Computed values

r2SCAN meta-GGA gives Sb-121 Moessbauer spectrometry of BaNi2SnSb [P4/nmm, No. 129] an antimony isomer shift referenced to InSb of 1.41 mm/s, a quadrupolar coupling constant at the Sb nucleus of -2.20 mm/s, an antimony electric field gradient (V_zz) of 5.01 ×10²¹ V/m² and a quadrupole asymmetry parameter for antimony of 0.00.
r2SCAN+rVV10 gives BaGdCuSe2S [Cmcm, No. 63] a mean Bader charge on barium atoms of 1.46 e, a mean Bader charge on gadolinium atoms of 1.85 e, a mean Bader charge on copper atoms of 0.35 e, a mean Bader charge on selenium atoms of -1.20 e and a mean Bader charge on sulfur atoms of -1.25 e.
r2SCAN meta-GGA predicts that BaAg6Ga2 [P4/mmm, No. 123] has a mean Bader charge on barium atoms of 1.28 e, a mean Bader charge on silver atoms of -0.18 e and a mean Bader charge on gallium atoms of -0.11 e.
r2SCAN+U+rVV10 shifted to the HSE06 gap gives MnF4 [P42/mnm, No. 136] a n(E ⊥ c) at 589 nm of 1.82 and a refractive index n_c at 589 nm of 1.67.
r2SCAN+rVV10 predicts that ZrF4·3H2O [P-1, No. 2] has a mean atomic volume of 8.9 Å^3/atom. Experiment gives ZrF4·3H2O (P-1) a volume of 9.37 Å³/atom (diffraction).
r2SCAN+rVV10 gives Ba(AsF6)2 [P-1, No. 2] an As quadrupolar coupling constant C_Q (absolute value) of 13.9 MHz and a highest nuclear quadrupole resonance frequency of arsenic of 7.47 MHz.
r2SCAN+rVV10 shifted to the HSE06 gap predicts that C14H19N2O2 [Cc] has a n (λ = 589 nm, E at 38° to c) of 1.52, a principal refractive index at 589 nm (37° from a) of 1.78 and a refractive index n_b at 589 nm of 1.80.
r2SCAN meta-GGA gives TaNi3Zn2 [P4/mmm] an elastic constant C11 of 253 GPa, an elastic constant C12 of 148 GPa, an elastic constant C13 of 166 GPa, an elastic constant C33 of 212 GPa, an elastic constant C44 of 126 GPa and an elastic constant C66 of 75.5 GPa.
r2SCAN+U shifted to the HSE06 gap predicts that Na2LiMnCl6 [P1, No. 1] has a n(0) of 1.83, a high-frequency dielectric constant of 3.36, a n(589 nm) of 1.84, a Δn(λ → ∞) of 0.244, an optical anisotropy Δn (589 nm) of 0.564 and a direct-transition absorption onset at α = 1 × 10⁴ cm⁻¹ of 1.95 eV.
r2SCAN+rVV10 shifted to the HSE06 gap gives TlBaPuCl6 [P-31c] a n(0) of 1.68, a high-frequency dielectric constant of 2.83, a n(589 nm) of 1.70, a Δn(λ → ∞) of 0.050, an optical anisotropy Δn (589 nm) of 0.053 and a ν_d of 46.
r2SCAN meta-GGA gives ScTiAl [P63/mmc, No. 194] a L* value of 79, a color coordinate a* of -1, a color parameter b* of 6 and a C* (CIELAB color) of 7.
r2SCAN+rVV10 predicts that RbNdTe4 [P4/nbm] has a mean Bader charge on rubidium atoms of 0.79 e, a mean Bader charge on neodymium atoms of 1.71 e and a mean Bader charge on tellurium atoms of -0.63 e.
r2SCAN meta-GGA predicts that La3MgPt [C2/m] has a lanthanum 5d density of states at the Fermi energy per eV per lanthanum atom of 1.07, a lanthanum 4f density of states at the Fermi energy per eV per lanthanum atom of 0.10 and a platinum 5d density of states at the Fermi energy per eV per platinum atom of 0.15.
r2SCAN meta-GGA predicts that Sc2Pd4CuSn [R-3m, No. 166] has a scandium 3d density of states at the Fermi energy per eV per scandium atom of 0.57, a palladium 4d density of states at the Fermi energy per eV per palladium atom of 0.19, a copper 3d density of states at the Fermi energy per eV per copper atom of 0.094, a tin 5s density of states at the Fermi energy per eV per tin atom of 0.028 and a tin 5p density of states at the Fermi energy per eV per tin atom of 0.50.
r2SCAN+rVV10 gives BaRh4Sb12 [Im-3, No. 204] a barium electric field gradient (V_zz) of 0.00 ×10²¹ V/m², a rhodium electric field gradient (V_zz) of -1.67 ×10²¹ V/m², a quadrupole asymmetry parameter for rhodium of 0.00, an antimony electric field gradient (V_zz) of -13.2 ×10²¹ V/m², a quadrupole asymmetry parameter for antimony of 0.46 and a Sb quadrupolar coupling constant C_Q (absolute value) of 173 MHz.
r2SCAN meta-GGA gives Ba2PdPt3 [R-3m] a barium 5d density of states at the Fermi energy per eV per barium atom of 0.20, a palladium 4d density of states at the Fermi energy per eV per palladium atom of 0.14 and a platinum 5d density of states at the Fermi energy per eV per platinum atom of 0.24.
r2SCAN meta-GGA gives TiPd5Au2 [I4/mmm, No. 139] a D(E_F) with spin-orbit interaction of 0.43 per eV per atom.
r2SCAN shifted to the HSE06 gap gives Rb2NpTa3O12 [R-3m, No. 166] a theoretical offset of the absorption onset above the band gap of 0.84 eV, a direct-transition absorption onset at α = 10 × 10⁴ cm⁻¹ of 3.83 eV, an α_dir(589 nm) of 0.00 per μm and an ideal solar conversion efficiency of a 0.5 micron thick PV cell without phonon-assisted absorption of 1.9 %.
r2SCAN meta-GGA gives Ir4Pt [I4/m, No. 87] an iridium 5d density of states at the Fermi energy per eV per iridium atom of 0.97 and a platinum 5d density of states at the Fermi energy per eV per platinum atom of 0.85.
r2SCAN meta-GGA gives Sr3YMg4 [P4/mmm, No. 123] an elastic constant C11 of 34.3 GPa, an elastic constant C12 of 20.3 GPa, an elastic constant C13 of 19.6 GPa, an elastic constant C33 of 33.5 GPa, an elastic constant C44 of 24.0 GPa and an elastic constant C66 of 26.4 GPa.
HSE06 hybrid DFT predicts that LuMn2O5 [Pbam, No. 55] has a theoretical direct gap E_g^dir of 3.08 eV.
r2SCAN meta-GGA gives EuRhIn2 [Cmcm, No. 63] a ρ × λ (worst axis) of 26.1 ×10⁻¹⁶ Ω m² and a transport spin polarisation of -29 %.
r2SCAN+U+rVV10 shifted to the HSE06 gap gives TlSrTiCl6 [Cc, No. 9] a theoretical offset of the absorption onset above the band gap of 0.19 eV, a direct-transition absorption onset at α = 10 × 10⁴ cm⁻¹ of 4.70 eV, an α_dir(589 nm) of 0.00 per μm and an ideal solar conversion efficiency of a 0.5 micron thick PV cell without phonon-assisted absorption of 2.4 %.
r2SCAN+rVV10 gives LiInAlBr5 [C2/c, No. 15] a ΔE_f of -1.24 eV atom⁻¹.
r2SCAN meta-GGA predicts that NbFeIrGa [F-43m, No. 216] has a real dielectric function ε_1(633 nm) of 13 and an ε_2 at 633 nm of 24.
r2SCAN meta-GGA predicts that LaCuO3 [Ama2, No. 40] has an elastic constant C44 of 59.6 GPa, an elastic constant C55 of 37.0 GPa and an elastic constant C66 of 58.1 GPa.
r2SCAN+rVV10 predicts that Hg3BeTe4 [P-43m] has an electron band mass of 0.06 m_e.
r2SCAN+rVV10 predicts that C6H12O12·2H2O [P-1, No. 2] has a carbon 2p occupation number per atom of 2.0, a centroid of the occupied C 2p PDOS (E_VBM = 0) of -6.43 eV, a hydrogen 1s occupation number per atom of 0.4, a centroid of the occupied H 1s PDOS (E_VBM = 0) of -7.40 eV, an oxygen 2p occupation number per atom of 4.8 and a centroid of the occupied O 2p PDOS (E_VBM = 0) of -4.16 eV.
r2SCAN+rVV10 predicts that KCuZrTeS2 [Cmcm, No. 63] has a wavelength at the reflectance minimum of 560 nm and a reflectance at the dip of 30 %.
HSE06 hybrid DFT gives ScPt6Sb [P4/mmm, No. 123] a theoretical E_gap of 0.00 eV.
r2SCAN+rVV10 predicts that C28H26N4O8 [P-1, No. 2] has a m_e* (DOS) of 11 m_e, an effective conduction band density of states (300 K) of 9.4e+20 cm⁻³, an energy offset of the second conduction band from the first of 0.01 eV, an effective mass of holes of 21 m_e, a hole density-of-states effective mass of 9.0 m_e and an effective density of states in the valence band at 300 K of 6.8e+20 cm⁻³.
r2SCAN meta-GGA predicts that Mo2PdPt3 [Pmm2, No. 25] has a molybdenum 4d density of states at the Fermi energy per eV per molybdenum atom of 1.01, a palladium 4d density of states at the Fermi energy per eV per palladium atom of 0.34 and a platinum 5d density of states at the Fermi energy per eV per platinum atom of 0.34.